{"formula": "GaB3N3P", "sg": "P3m1", "xc": "PET-OMAD-S (machine-learned potential)", "lowest optical phonon at the zone centre (negative if imaginary) [cm⁻¹]": 145.6}
{"formula": "Ti3NbC2N2", "sg": "R3m", "case": "(11-20) surface, 7.6 Å film", "xc": "PBEsol", "calculated band gap [eV]": 0.00}
{"formula": "Hg3ZrSe2Br6", "sg": "P21/c", "case": "(001) surface, 13.5 Å film", "xc": "HSE06", "electron affinity [eV]": 4.11}
{"formula": "HfZrAg₂(110) surface", "sg": "#99", "case": "12.1 Å film", "xc": "rev-vdW-DF2", "remark": "doubtful: it includes the strain energy of another functional's geometry", "surface energy [J/m2]": 1.75}
{"formula": "ZrCoCu2", "sg": "I4/mmm", "case": "(100) surface, 5.4 Å film", "xc": "r2SCAN", "density of states within about 0.2 eV of the Fermi level [states/eV per atom]": 0.447, "spin polarisation near the Fermi level [%]": -43.13, "largest spin moment on one atom [μB]": 1.881}
{"formula": "Sr2MgIn2", "sg": "P4/mbm", "xc": "r2SCAN+D3(BJ)", "density of states within about 0.2 eV of the Fermi level [states/eV per atom]": 0.696}
{"formula": "Au2AgCuIn2", "sg": "P-4m2", "case": "neutral Au-on-Ag antisite, 24-atom cell", "xc": "r2SCAN", "mean outward shift of the defect site's first shell of neighbours [Å]": -0.019, "largest shift of a host atom [Å]": 0.115}
{"formula": "PdAsO₄", "sg": "#109", "xc": "r2SCAN", "density of states within about 0.4 eV of the Fermi level [states/eV per atom]": 0.326}
{"formula": "Be4Fe3RuSi4", "sg": "Imm2", "xc": "r2SCAN", "remark": "doubtful: the gap is so narrow that the bands may be inverted", "hole mass (harmonic mean over directions) [m_e]": 0.380}
{"formula": "Ti2FeIr", "sg": "Fm-3m", "case": "(110) surface, 6.4 Å film", "xc": "SevenNet-0 (machine-learned potential)", "surface energy [J/m2]": 1.63}
{"formula": "K₂SiH₆(112̄0) surface", "sg": "#164", "case": "10.6 Å film", "xc": "LDA", "calculated smallest direct gap [eV]": 1.305}
{"formula": "wurtz-stannite Ag₂CdGeS₄", "case": "bismuth replacing cadmium (BiCd), 1 in 4", "xc": "r2SCAN", "substitution energy [eV]": 2.05}
{"formula": "VIr₈Ni₂", "sg": "#2", "xc": "r2SCAN", "lattice constant a [Å]": 3.782, "lattice constant b [Å]": 6.000, "lattice constant c [Å]": 7.050}
{"formula": "V₂Ru₂Ga(110) surface", "sg": "#63", "case": "11.9 Å film", "xc": "r2SCAN", "surface energy [J/m2]": 2.86}
{"formula": "rutile-type SiO₂(100) surface", "case": "4.2 Å film", "xc": "LDA", "ionization energy [eV]": 9.20, "experimental value": "SiO2 (amorphous): ionisation energy = 9.4 eV"}
{"formula": "RhRu₃Ni₂", "sg": "#6", "xc": "HSE06", "calculated band gap [eV]": 0.00}
{"formula": "HfZr2", "sg": "P6/mmm", "case": "(10-10) surface, 17.1 Å film", "xc": "rMS-RPBEl", "remark": "doubtful: it includes the strain energy of another functional's geometry", "surface energy [J/m2]": 2.01}
{"formula": "cubic Mg₂Ge", "xc": "r2SCAN", "calculated widest gap near the Fermi level [eV]": 0.426, "calculated gap between filled and empty levels [eV]": 0.426, "experimental value": "band gap = 0.57 eV (optical indirect gap)"}
{"formula": "Y₃Pd₂Ga", "sg": "#123", "xc": "HSE06", "volume [Å³/atom]": 22.1}
{"formula": "K₃Na₂I₅(010) surface", "sg": "#71", "case": "3.4 Å film", "xc": "r2SCAN+D3(BJ)-ATM", "calculated band gap [eV]": 4.61}
{"formula": "HgZnSe₂", "sg": "#31", "case": "neutral selenium vacancy defect (VSe) (next to 3 Hg and 1 Zn), 32-atom cell", "xc": "r2SCAN", "calculated widest gap near the Fermi level [eV]": 1.101, "calculated gap between filled and empty levels [eV]": 1.101}
{"formula": "CsAg3Se2", "sg": "C2/m", "case": "neutral Se vacancy (site 2 of 2), 36-atom cell", "xc": "HSE06", "calculated widest gap near the Fermi level [eV]": 1.528, "calculated gap between filled and empty levels [eV]": 1.528}
{"formula": "BaRh₂Zn₂(100) surface", "sg": "#139", "case": "11.2 Å film", "xc": "vdW-DF3-opt2", "remark": "doubtful", "density of states within about 0.2 eV of the Fermi level [states/eV per atom]": 0.685}
{"formula": "HfZrS₃Te", "sg": "#6", "xc": "HSE06+D3", "calculated band gap [eV]": 0.48}